formula	space group	case	functional	remark	volume [Å³/atom]	lab value
Pt-Cu compound PtCu6	R-3m	-3% equibiaxial strain in (0001)	GFN1-xTB (tight binding)	-	14.1	-
Cr-Fe-Hg-Zn compound CrFeHgZn	P4mm	P = 4 GPa	DFT (PBEsol)	not the ground state	14.2	-
strontium aluminum zirconium oxide SrAl2ZrO6	P4/mmm	-	MACE-MPA-0 (machine-learned potential)	-	10.3	-
tin germanide Sn3Ge5	P3m1	-1% axial strain in the [1-100] direction	PET-OMat-S+D3(BJ) (machine-learned potential)	-	27.5	-
cobalt tungsten phosphide CoWP	Pnma	-1.2% equibiaxial strain in (001)	PET-OMat-S (machine-learned potential)	-	12.1	-
Li2AgGe	Fm-3m	-	PET-OMAD-S (machine-learned potential)	-	14.5	Li2AgGe (R-3m): volume = 15.20 Å³/atom (150 K, diffraction)
Nb-Ta compound NbTa	Pm-3m	-	DFT (PBE)	-	18.3	-
Hf5MoC4	P-3m1	-	MACE-MPA-0 (machine-learned potential)	-	14.7	-